compound  symmetry  functional  calculated band gap E_g [eV]  lab value
GeSi7  P6_3mc, no. 186  HSE06  0.8  -
Zr7Se12S2  P-3, no. 147  r2SCAN+rVV10  0.8  -
indium gallium aluminum nitride (InGaAl2N4)  I-42m, no. 121  HSE06  3.1  -
SrCu2GeSe4  P3121  HSE06  1.6  -
Ag8MnGa7O8SeS7  P1, no. 1  HSE06  0.7  -
Ru2TaIn intermetallic  Fm-3m, no. 225  r2SCANh  0.4  -
Cu3VO4  C2/c  r2SCAN+U  0.6  Cu3VO4 (I-42m): optical gap 1.17 eV (roughly, at an unstated temperature, by diffuse reflectance, on a powder)
thorium hafnium nitride (ThHf2N4)  Pnma, no. 62  HSE06  1.0  -